| Formula | Space group | Case | Functional | Remark | Volume per atom [Å³/atom] | measured |
|---|---|---|---|---|---|---|
| orthorhombic Cd2Sr3O5 | Immm, #71 | - | PBEsol | - | 16 | - |
| monoclinic CuW5 | C2/m, #12 | - | r2SCAN | - | 16 | - |
| rhombohedral Cr3Ti4C2N5 | R3m, #160 | - | SevenNet-0 (machine-learned potential) | - | 9 | - |
| monoclinic V2Mg2O7 | C2/m, #12 | - | SevenNet-0 (machine-learned potential) | - | 13 | V2Mg2O7 (P-1): volume 12.13 Å³/atom (diffraction) |
| tetragonal Au9CrSc2 | P4/mmm, #123 | - | PBEsol | - | 17 | - |
| MgSiO3 post-perovskite | Cmcm, #63 | ε_[100] = +2.4%, uniaxial | r2SCAN | - | 8 | unstrained MgSiO3 (Pbca): volume 10.42 Å³/atom (diffraction) |
| rhombohedral GeSb6S10 | R-3m, #166 | at 1 gigapascals | rev-vdW-DF2 | - | 23 | - |
| rhombohedral Pt3Y2Mg2 | R-3m, #166 | - | PBEsol | - | 20 | - |
| C4H12Br4CuN2 | C2/c | at 6 GPa | LDA | - | 9 | - |
| hexagonal HfGe | P6_3/mmc, #194 | - | MACE-MPA-0 (machine-learned potential) | doubtful: it relaxed to a cell whose proportions differ from the given one's by over 8% | 20 | - |
| tetragonal IrTi2Si2 | P4/mbm, #127 | - | HSE12+SOC | - | 14 | - |
| HfS2Br2 | C2/m | - | rev-vdW-DF2 | - | 26 | - |
| Cu2SnTe3 | Cm | Cm order | PBEsol | - | 28 | - |
| rhombohedral Cu2AuBa | R-3m, #166 | - | r²SCAN+rVV10 | - | 23 | - |
| tetragonal Ni2ZrMg | P4/mmm, #123 | ordered, space group P4/mmm, 67% unlike pairs | PBEsol | - | 15 | - |
| rhombohedral H4GeNCl3 | R3, #146 | - | HSE06+D3 | - | 18 | - |
| rhombohedral ErNaTe2 | R-3m, #166 | - | PBEsol | - | 30 | - |
| monoclinic SiGe5O12 | Cm, #8 | at 4.5 gigapascals | rigid-ion Morse (force field) | - | 13 | - |
| monoclinic Sn5PbSe6 | C2/m, #12 | - | MACE-MPA-0 (machine-learned potential) | - | 28 | - |
| Cs2InBiI6 | Fm-3m | -1.5% biaxial strain in the (111) plane | PET-OMAD-S (machine-learned potential) | - | 47 | - |
| tetragonal NiZrGe4 | P4/mmm, #123 | - | PBEsol | - | 17 | - |
| rhombohedral Cu3TeS3F | R3m, #160 | - | sX-LDA | - | 19 | - |
| rhombohedral VHfTi2N4 | R3m, #160 | (0001) plane strained biaxially by -3% | mBEEF | - | 9 | - |
| RbY2TlSe4 | P-6m2 | +1% biaxial strain in the (11-20) plane | SG4 | - | 29 | - |
| hexagonal SrP | P6_3/mmc, #194 | wurtzite starting geometry | PET-OMAD-S (machine-learned potential) | - | 36 | SrP (P-62m): volume 28.14 Å³/atom (diffraction) |
| orthorhombic NiBeMg5S8 | Immm, #71 | - | PBEsol | - | 17 | - |
| tetragonal Li2SrO2 | I4_1/amd, #141 | - | MACE-MPA-0 (machine-learned potential) | - | 14 | - |
| Ni5LiP | P4/mmm | +3% uniaxial strain along [110] | r²SCAN+rVV10 | - | 11 | - |
| tetragonal InAg3 | I4/mmm, #139 | ε_[001] = -0.8%, uniaxial | r2SCAN | - | 18 | unstrained InAg3 (Pm-3m): volume 17.79 Å³/atom (diffraction) |
| tetragonal Al6Fe5Mn | P4/mmm, #123 | - | PBEsol | - | 12 | - |
| cubic FeRuZrGe | F-43m, #216 | - | PBEsol | - | 14 | - |
| hexagonal In2MgN | P6_3/mmc, #194 | - | PBEsol | - | 18 | - |